First-principles data

At the PBEsol level, ordered Ga0.75Al0.25P0.25Sb0.75 in R3m, no. 160 (under biaxial strain of +0.5% in the (0001) plane) shows a volume of 27 Å³ per atom.
At the HSE06 level, MgCo2B2 in I4/mmm, no. 139 shows an energy of formation of -0.1 eV per atom.
At the PBEsol level, BaSrLuFeO6 in F-43m, no. 216 (remark: doubtful: the gap is so narrow that the bands may be inverted) shows a mean electron mass of 0.61 electron masses.
At the PBEsol level, MgCdSi2As4 in I-4 (remark: without LO-TO splitting) shows a top optical phonon of 386 cm⁻¹.
According to r2SCAN, SrBi2TiO6 in R3, no. 146 (at 3 gigapascals) (remark: doubtful) has a mean electron mass of 1.64 electron masses.
At the r²SCAN+D3(BJ) level, LaFAt2 in R3m, no. 160 shows an energy of formation of -2.7 eV per atom.
At the MACE-MPA-0 (machine-learned potential) level, Ba2FeTaO6 in P4/mmm, no. 123 (remark: not the ground state) shows an elastic constant C44 of 84.39 GPa, a Poisson's ratio (Hill average) of 0.260, a longitudinal speed of sound in a polycrystal of 5.868 km/s, a transverse speed of sound in a polycrystal of 3.344 km/s and an elastic Debye temperature of 459.7 K.
According to rev-vdW-DF2, GaS in R-3m (-1% biaxial strain in the (10-10) plane) has a volume of 21 Å³ per atom. Measurements on unstrained GaS (P63/mmc) find a volume of 21.57 Å³/atom (diffraction).
At the vdW-DF3-opt2 level, SrMg2Ag4 in I4/mmm (+3% uniaxial strain along [110]) (remark: doubtful) shows a density of states within about 0.2 eV of the Fermi level of 0.343 states/eV per atom.
At the PET-OMat-S (machine-learned potential) level, RuIrCo in Pmm2, no. 25 shows an energy of formation of 0.1 eV per atom.
According to r2SCAN, BiTaO4 in P2/c, no. 13 has a density of 9.388 g/cm³, a mean distance to the nearest neighbour of 2.011 Å, a lattice constant a of 5.281 Å, a lattice constant b of 5.664 Å, a lattice constant c of 5.404 Å and a β of the conventional cell of 96.56 °. In the lab, BiTaO4 (phase not stated) shows a density of 9.149 g/cm³ (from XRD lattice parameters).
At the r2SCAN level, BaTiPb2O6 in P4mm shows a lattice constant a of 4.002 Å, a lattice constant c of 9.190 Å, a density of 7.847 g/cm³ and a mean distance to the nearest neighbour of 2.124 Å.
According to LDA, KCaTi2O6 in P4/mmm, no. 123 (remark: doubtful: it includes the strain energy of another functional's geometry) has an energy of formation of -3.2 eV per atom.
According to r2SCAN, IrAu7 in Fm-3m, no. 225 has an energy of formation of 0.2 eV per atom.
According to HSE06+D3, TiSeS4 in P2/m, no. 10 has a bulk modulus of 33 GPa.
At the HSE06 level, AuAgCl6 in P312, no. 149 shows a calculated band gap of 1.2 eV.
According to PET-OMat-S+D3(BJ) (machine-learned potential), Sb4S2TeSeCl4 in Cm, no. 8 (remark: doubtful: it relaxed to a cell whose proportions differ from the given one's by over 8%) has an energy of formation of -0.6 eV per atom.
At the optB88-vdW level, Ti5IrGa2 in I4/mmm shows a density of states within about 0.2 eV of the Fermi level of 0.712 states/eV per atom.
At the r²SCAN+D3(BJ) level, C4H5N3O5 in P-1, no. 2 shows a volume of 9 Å³ per atom. As measured, it has a volume of 9.84 Å³/atom (170 K, diffraction).
According to PBEsol, Pb4CdS4Se in R3m, no. 160 has an energy of formation of -0.5 eV per atom.
According to HSE12s, ordered AuAl0.5Ga0.5O2 in R-3m, no. 166 (remark: without LO-TO splitting) has a top optical phonon of 773 cm⁻¹.
At the HSE06 level, GeSi4C2 in R3m (+1.5% biaxial strain in the (0001) plane) shows a volume of 15 Å³ per atom.
At the AK13 level, MgCd2Zn4Te7 in R3m, no. 160 shows a calculated band gap of 1.9 eV.
According to PBEsol, RhCo6Pt in P4/mmm, no. 123 (under biaxial strain of -3% in the (100) plane) has a volume of 11 Å³ per atom.
At the HSE06 level, YSb in Pm-3m (on the lattice of LaSb) shows a calculated band gap of 0.0 eV.
According to r2SCAN, A15 Zr3Sn in Pm-3n has a density of states within about 0.2 eV of the Fermi level of 1.332 states/eV per atom, a shear modulus (Hill average) of 43.90 GPa, a Young's modulus (Hill average) of 115.7 GPa, an elastic constant C11 of 192.2 GPa, an elastic constant C12 of 63.13 GPa and an elastic constant C44 of 33.76 GPa.
According to HSE06, MnRhP in P-62m, no. 189 has an energy of formation of -0.8 eV per atom.
According to PET-OMat-S (machine-learned potential), TiPt2Al in P4/mmm, no. 123 has an energy of formation of -1.0 eV per atom.
According to PET-OMAD-S (machine-learned potential), La4PtO8 in Cmmm, no. 65 has a lowest optical phonon at the zone centre (negative if imaginary) of -138.5 cm⁻¹.
According to HSE06, CdCuO2 in I-42d, no. 122 has a net moment of 0.3 μB per atom.
At the ωB97X level, Mg5ZnSe5Te in P3, no. 143 shows a calculated band gap of 7.6 eV.
According to PBEsol, calcite-type InBO3 (uniaxial strain ∥ [1-100]: +2%, transverse dimensions constant) has a hole mass (harmonic mean over directions) of 1.507 m_e, an energy relative to the unstrained cell of 3.550 meV/atom and a uniaxial stress, positive in tension of 5.975 GPa.